| compound | space group | theory | atomic volume [A^3/atom] | measured |
|---|---|---|---|---|
| Cu3VTe3S | R3m, No. 160 | r2SCAN | 24 | - |
| FeSi-type ruthenium monosilicide | - | r2SCAN | 13 | - |
| Li2HgGeTe4 | I-4, No. 82 | r2SCAN+rVV10 | 31 | - |
| AlH3 (aluminum trihydride) | Pm-3m, No. 221 | r2SCAN | 10 | AlH3 (Pnnm): volume 9.52 Å³/atom (293 K, diffraction) |
| Re3SnAs3P3 | Fmm2, No. 42 | r2SCAN+rVV10 | 16 | - |
| sodium lithium zinc iodide NaLi3Zn2I8 | P21/m, No. 11 | r2SCAN+rVV10 | 32 | - |
| beta-dizinc pyrophosphate | - | r2SCAN | 11 | Zn2P2O7 (C2/c): volume 11.02 Å³/atom (350 K, diffraction) |
| K4H3(OH) | Fmm2 | rev-vdW-DF2 | 20 | - |